First-principles data

1. ordered In0.125Ga0.875P in P3m1: r²SCAN calculated band gap 1.33 eV
2. InGa3N4 in Amm2, -1.5% biaxial strain in the (010) plane, other dimensions held: GGA-PBE calculated band gap 0.74 eV; vs experiment: In0.25Ga0.75N (alloy, wurtzite, P63mc): band gap 2.71 eV (film, spectroscopic ellipsometry)
3. In2AlAs3 in P3m1, on the lattice of In2AlP3: HSE calculated band gap 1.49 eV
4. MoCrO5S in Pm, -1.5% biaxial strain in the (001) plane: PBE+D3(BJ) calculated band gap 1.17 eV
5. 2H β-gallium selenide, -2.4% biaxial strain in the (0001) plane: PBE+D3(BJ) calculated band gap 1.22 eV; vs experiment: unstrained GaSe (P63/mmc): band gap 2.0 eV
6. PbSn3O4, sheet: GGA-PBEsol calculated band gap 2.53 eV
7. KNi2In9 in P6/mmm, +2% biaxial strain in the (11-20) plane, other dimensions held: GGA-PBE calculated band gap 0.00 eV
8. SbAs7 in Pm, +0.5% biaxial strain in the (100) plane: LDA calculated band gap 0.00 eV